First-principles data

We ran PBEsol on F4SnSr (R-3m) and found that its volume is 16.1 Å³/atom.
We ran MACE-MPA-0 (machine-learned potential) on CoNiPt2Si4 (Pm) (under biaxial strain of +0.5% in the (001) plane) and found that its volume is 13.6 Å³/atom.
When L10 AuCu (under biaxial strain of +2% in the (001) plane) is calculated with PBE, the volume is 15.1 Å³/atom. When unstrained AuCu (P4/mmm) is measured, the volume is 14.39 Å³/atom (diffraction).
We ran rev-vdW-DF2 on ordered SnSe0.5Te0.5 (Amm2) and found that its volume is 29.5 Å³/atom.
When Ge2NiPd2Si (P-4m2) (under biaxial strain of -1.2% in the (001) plane) is calculated with PBEsol, the volume is 14.3 Å³/atom.
When CaO8Sn4 (R-3m) is calculated with PBEsol, the volume is 16.3 Å³/atom.
We ran PET-MAD-S 1.6 (machine-learned potential) on ordered In0.75Ga0.25Te (I-42m) and found that its volume is 32.0 Å³/atom.
When CuNi3Sn2 (P-6m2) is calculated with MACE-MPA-0 (machine-learned potential), the volume is 14.4 Å³/atom.